* PbRuS4 in Cmmm: vdW-DF-cx V/N 22.4 Å^3/atom
* wurtzite InN in P63mc: PET-MAD-S 1.6 (machine-learned potential) (remark: without LO-TO splitting) top zone-centre optical mode 571 1/cm [expt.: InN (F-43m): highest zone-centre phonon = 457 cm⁻¹ (film, Raman scattering)]
* tetragonal CuZr2: DFT-PBEsol mean density of states in a window of roughly ±0.2 eV centred on E_F 0.568 states/eV per atom, mean magnitude of the group velocity on the Fermi surface 4.227 10⁵ m/s
* Mg2PBr in R3m, on the lattice of Mg2AsBr: r²SCAN+rVV10 calculated min. direct gap 0.746 eV
* TiSnSe4, two-dimensional structure: LDA (VWN) mean density of states in a window of roughly ±0.2 eV centred on E_F 0.231 states/eV per atom
* LiPO2 in P3m1: SevenNet-0+D3(BJ) (machine-learned potential) enthalpy of formation -1.59 eV/atom
* Li2PTaO6 in R3: MACE-MPA-0+D3(BJ) (machine-learned potential) (remark: without LO-TO splitting) top zone-centre optical mode 828 1/cm
* gamma-titanium monohydride in P4_2/mmc, under biaxial strain of +3% in the (001) plane, other dimensions fixed: DFT-r2SCAN mean density of states in a window of roughly ±0.2 eV centred on E_F 0.518 states/eV per atom, mean magnitude of the group velocity on the Fermi surface 2.687 10⁵ m/s
* L21 Co2FeGe: DFT (LDA) mean magnitude of the group velocity on the Fermi surface 2.960 10⁵ m/s, maximum atom-resolved spin moment 2.934 μ_B
* YGaN2 in P4/mmm: DFT-PBEsol volumetric mass density 6.231 g/cm³, average nearest-neighbor distance 2.305 angstrom, lattice parameter along the a axis 3.285 angstrom, c-axis length 4.610 angstrom, ⟨d_NN⟩ (Y site, 6-fold coordination) 2.317 angstrom
* Zr6NiTe2 in P-62m, -2.4% biaxial strain in the (10-10) plane: SevenNet-l3i5 (machine-learned potential) V/N 20.9 Å^3/atom
* NbVAsP in Imm2: PET-OMat-S (machine-learned potential) bulk modulus K 156 GPa
* CdZnS2 in Pm, biaxially strained by +0.75% in the (001) plane: PBE+D3(BJ) calculated E_g 1.38 eV
* MoSSe, two-dimensional structure, -1.5% equibiaxial in-plane strain: Stillinger-Weber (force field) (remark: without LO-TO splitting) top zone-centre optical mode 480 1/cm
* LiHgP in F-43m, biaxially strained by +2% in the (111) plane: PET-MAD-S 1.6+D3(BJ) (machine-learned potential) V/N 19.1 Å^3/atom
* InGaAl2N4 in P3m1: DFT-PBEsol (remark: without LO-TO splitting) top zone-centre optical mode 799 1/cm
* CrMnS2 in P4/mmm: DFT-r2SCAN (remark: doubtful) V/N 17.1 Å^3/atom
* Sr2AlBiO6 in P4/mmm, on the lattice of Sr2AlTaO6: WC mean density of states in a window of roughly ±0.2 eV centred on E_F 0.025 states/eV per atom
* In2Ga3AlAs6 in P3m1: PBE+D3(BJ) V/N 25.3 Å^3/atom
* Sr2MnFeO6 in P4/mmm, biaxially strained by +1.6% in the (100) plane: PBE+D2 magnetic moment 0.69 Bohr magnetons per atom
* B1 hafnium nitride: DFT-r2SCAN mean density of states in a window of roughly ±0.2 eV centred on E_F 0.301 states/eV per atom, mean magnitude of the group velocity on the Fermi surface 11.00 10⁵ m/s
* In6GaAlN8 in Pm: PBE+D3(BJ) calculated min. direct gap 0.173 eV
* cubic zirconia in Fm-3m: SevenNet-l3i5 (machine-learned potential) bulk modulus K 232 GPa [expt.: ZrO2 (cubic, Fm-3m): bulk modulus = 239 GPa (film, nanostructure, nanocrystalline, 5-10 nm grains, stabilizer-free, derived from indentation, nanoindentation)]
* Ruddlesden-Popper Ba2PbO4 in I4/mmm, +3.6% shear strain between [001] and [110]: PBEsol+D3(BJ) strain energy per atom 2.890 meV atom⁻¹, shearing stress 1.475 GPa
* AlGaB2N4 in P-42m: DFT-PBEsol Hill-averaged shear modulus G_H 180.0 GPa, VRH-averaged elastic modulus E 440.8 GPa, single-crystal elastic constant C11 407.2 GPa, single-crystal elastic constant C12 189.8 GPa, single-crystal elastic constant C13 174.7 GPa
* Hg4Se3Te in P3m1: Stillinger-Weber (force field) Hill-averaged shear modulus G_H 16.83 GPa, VRH-averaged elastic modulus E 45.21 GPa, single-crystal elastic constant C11 70.45 GPa, single-crystal elastic constant C12 37.67 GPa, single-crystal elastic constant C13 34.94 GPa, single-crystal elastic constant C33 77.05 GPa
* TiSi2C3 in P3m1: PET-MAD-S 1.6 (machine-learned potential) (remark: without LO-TO splitting) top zone-centre optical mode 878 1/cm
* FePt2Ni in P4/mmm: DFT-PBEsol V/N 13.2 Å^3/atom
* LiPTeO6 in Imma: MACE-MPA-0 (machine-learned potential) lowest ω_opt(Γ) (< 0 if imaginary) 131.8 1/cm
* Hf2TiMoSi4 in Pm, biaxially strained by +1% in the (001) plane: DFT-PBE mean density of states in a window of roughly ±0.2 eV centred on E_F 0.577 states/eV per atom, strain energy per atom 2.487 meV atom⁻¹, mean in-plane stress σ_∥ (positive = tensile) 2.528 GPa
* chromium(III) fluoride in R-3c, biaxially strained by +3.6% in the (0001) plane: DFT-r2SCAN maximum atom-resolved spin moment 2.859 μ_B, strain energy per atom 3.150 meV atom⁻¹, mean in-plane stress σ_∥ (positive = tensile) 1.723 GPa [expt.: unstrained CrF3 (rhombohedral VF3 type, R-3c): ordered moment = 3 μB (for Cr, neutron diffraction)]
* SnHfO3 in R-3, biaxially strained by -1.5% in the (0001) plane: r²SCAN+rVV10 V/N 16.6 Å^3/atom